cubic CsRbZnS (space group No. 216) by r2SCAN meta-GGA => formation energy -0.59 eV/atom
tetragonal In2GaAsSb2 (space group No. 115) by HSE06 hybrid DFT (remark: doubtful: the gap is so narrow that the bands may be inverted) => mean electron effective mass 0.02 m_e
Ti2RuNiAl2 (space group P-6m2) by LAK => density of states within about 0.2 eV of the Fermi level 0.669 states/eV per atom
InBSb2 (space group P-4m2), -1% uniaxial strain along [100] by r2SCAN meta-GGA => lattice constant c 12.30 Å, density 5.962 g/cm³, mean distance to the nearest neighbour 2.517 Å, shortest distance from B to its first shell of neighbours 2.373 Å, longest distance from B to its first shell of neighbours 2.393 Å, mean transverse strain 0.267 %
Ag2ZnSiS4 (space group I-4) by GGA-PBEsol => theoretical band gap 1.57 eV; vs lab value: Ag2ZnSiS4 (Pc): optical gap 3.28 eV (at an unstated temperature, by diffuse reflectance spectroscopy)
monoclinic ordered Zn0.5Hg0.5O (space group No. 15), -4.5% isotropic strain within the (001) plane by optPBE-vdW => energy relative to the unstrained cell 18.55 meV/atom, mean in-plane stress, positive in tension -4.412 GPa
rhombohedral Mg2Zn3S2Se3 (space group No. 160) by PET-OMAD-S (machine-learned potential) => elastic constant C44 17.26 GPa, Poisson's ratio (Hill average) 0.334, longitudinal speed of sound in a polycrystal 4.673 km/s, transverse speed of sound in a polycrystal 2.334 km/s, elastic Debye temperature 276.4 K
orthorhombic Ag3NbS2Se2 (space group No. 35) by PET-OMat-S (machine-learned potential) => shear modulus (Hill average) 13.27 GPa, Young's modulus (Hill average) 33.47 GPa, Poisson's ratio (Hill average) 0.261, longitudinal speed of sound in a polycrystal 3.001 km/s, transverse speed of sound in a polycrystal 1.706 km/s, elastic Debye temperature 183.6 K